Simulation summary

CuAgV2O6 (copper silver vanadium oxide) (R3, No. 146); MGGAC; calculated Eg 0.9 eV
InSbS3 (C2/m), +1% biaxial strain in the (100) plane, other dimensions held; DD-RSH-CAM; calculated Eg 1.8 eV
ordered Sc0.5Al0.5N (I41/amd, No. 141); PBEsol; calculated Eg 0.8 eV
Ru3Co2Al5 (P2/m); r2SCAN; calculated Eg 0.0 eV
Mg2GeSiP4 (I-4, No. 82); evGW@r2SCAN; calculated Eg 2.4 eV
ZrTiAgIn (P4mm); WC; calculated Eg 0.0 eV
Mg3BeSeTe3 (Cm, No. 8); r2SCAN+D3(BJ); calculated Eg 2.6 eV
cubic SrCl2, biaxially strained by -2.4% in the (111) plane; GW (G₀W₀@LDA); calculated Eg 7.6 eV; vs expt.: unstrained SrCl2 (Fm-3m): band gap 7.5 eV (Cl K and L2)
Ag4KCsRb2S4 (C2/m, No. 12); PBEsol+D3(BJ); calculated Eg 0.2 eV
CsSbN (C2/m, No. 12); PBEsol; calculated Eg 0.0 eV
HfSn2O6 (hafnium tin oxide) (P-31m, No. 162), uniaxially strained by +1.2% along [0001]; r2SCAN; calculated Eg 3.7 eV
AlV2C MAX phase (P63/mmc, No. 194), biaxially strained by -1% in the (10-10) plane; r2SCAN+D3(BJ)-ATM; calculated Eg 0.0 eV; vs expt.: unstrained AlV2C (MAX phase, P63/mmc): band gap 0 eV (a metal, no gap)
intermetallic Nb2Pd (C2/m, No. 12); HSE06; calculated Eg 0.0 eV
La2Co4Bi3As (lanthanum cobalt bismuth arsenide) (Amm2, No. 38); PBEsol; calculated Eg 0.0 eV
GeTe2 (Fdd2, No. 43), biaxially strained by -3% in the (001) plane; r2SCAN; calculated Eg 0.8 eV; vs expt.: GeTe2 (phase not stated): optical gap 0.82 eV (film, annealed at 100 °C, partly crystallised, Tauc plot)
Cd3ZnSSe2Te (Cm, No. 8); HSE03; calculated Eg 1.2 eV
alpha-GeS; QSGW; calculated Eg 1.7 eV; vs expt.: band gap 1.8 eV (300 K)
intermetallic RuPt2Li (P4/mmm, No. 123), fixed RuPt2Au cell; HISS; calculated Eg 0.0 eV
Ga4SiGe3O14 (R-3m, No. 166), fixed In4SiGe3O14 cell; DD-r2SCANH+SOC; calculated Eg 2.5 eV
Li2TeI6 (R-3, No. 148); RS-DDH; calculated Eg 3.0 eV
ThCr2Si2-type Co2SrSi2, biaxially strained by +1% in the (001) plane; PBEsol; calculated Eg 0.0 eV
Mg3CdZn4S8 (magnesium cadmium zinc sulfide) (P3m1, No. 156); HSE06; calculated Eg 2.9 eV
TaAsO5 (P4/n, No. 85); PBEsol; calculated Eg 3.5 eV
Na4BaSb2 (R-3m), on the lattice of Na4BaAs2; HSE06; calculated Eg 1.5 eV